DFT results

tetragonal Bi2ScAlO6 (space group #123), at 16 GPa; TPSS; average electron effective mass 0.16 mₑ
LaYO3 (space group Cm); HSE06@PBE; calculated minimum direct energy gap 5.500 eV
trigonal TiCoNiSi6 (space group #156), at 2.5 GPa; DFT (PBE); mean density of states in a window of roughly ±0.2 eV centred on EF 0.260 states/eV per atom
trigonal TiAsCl (space group #156), -0.5% biaxial strain in the (0001) plane; PBE+SOC; calculated band gap 0.4 eV
Ni2RuCuAl2 (space group P-4m2); PW91; calculated band gap 0.0 eV
orthorhombic FeNiB2 (space group #26), +0.8% uniaxial strain along [010]; DFT (PBEsol) (remark: doubtful); mean density of states in a window of roughly ±0.2 eV centred on EF 0.229 states/eV per atom
MnTe (space group P63/mmc), at 3 GPa; DFT-LDA; magnetization M 0.0 μ_B/atom
monoclinic ZnSnF6 (space group #6); revPBE+D3 (remark: doubtful: it includes the strain energy of another functional's geometry); E_form -2.4 eV atom⁻¹
tetragonal TiV4Si3 (space group #140); DFT (r2SCAN); E_form -0.6 eV atom⁻¹
trigonal W2SSe3 (space group #156); DFT-LDA; calculated band gap 0.7 eV
rhombohedral Ag2Ta4O11 (space group #167), on the lattice of Na2Ta4O11; hybrid DFT (HSE06); calculated band gap 4.1 eV; vs expt.: unstrained Ag2Ta4O11 (R-3c): band gap = 3.9 eV (powder)
Sn2ZnO3 (space group P4/nmm); rev-vdW-DF2; a-axis length 3.906 Å; c-axis lattice parameter 13.63 Å; density 5.603 g/cm³; average nearest-neighbor distance ⟨dNN⟩ 2.174 Å
TiYLu2O6 (space group R32); SevenNet-l3i5+D3(BJ) (machine-learned potential); E_form -3.3 eV atom⁻¹
AlLuO3 (space group P21/m); DFT (PBEsol); E_form -3.3 eV atom⁻¹
CdPbSSe (space group R3m), +2% biaxial strain in the (10-10) plane, other dimensions held; DFT (PBEsol); average nearest-neighbor distance ⟨dNN⟩ 2.826 Å; shortest S nearest-neighbour distance 2.729 Å; d_max from S to its first coordination shell 3.016 Å
hexagonal BaSnGe3O9 (space group #188), at 16 GPa; WC; calculated minimum direct energy gap 3.720 eV